Calculated properties

Q: What does PET-OMat-S (machine-learned potential) give for WC-type niobium(III) nitride (P-6m2, no. 187)?
A: The shear modulus (Hill average) is 210.3 GPa, the Young's modulus (Hill average) is 516.3 GPa, the elastic constant C11 is 573.2 GPa, the elastic constant C12 is 181.2 GPa, the elastic constant C13 is 149.1 GPa and the elastic constant C33 is 747.0 GPa.
In experiments on NbN (hexagonal epsilon-NbN, P63/mmc), the shear modulus is 200.5 GPa (ceramic, 300 K, ultrasonic interferometry). In experiments on NbN (ε, hexagonal, P63/mmc), the Young's modulus is 480 GPa.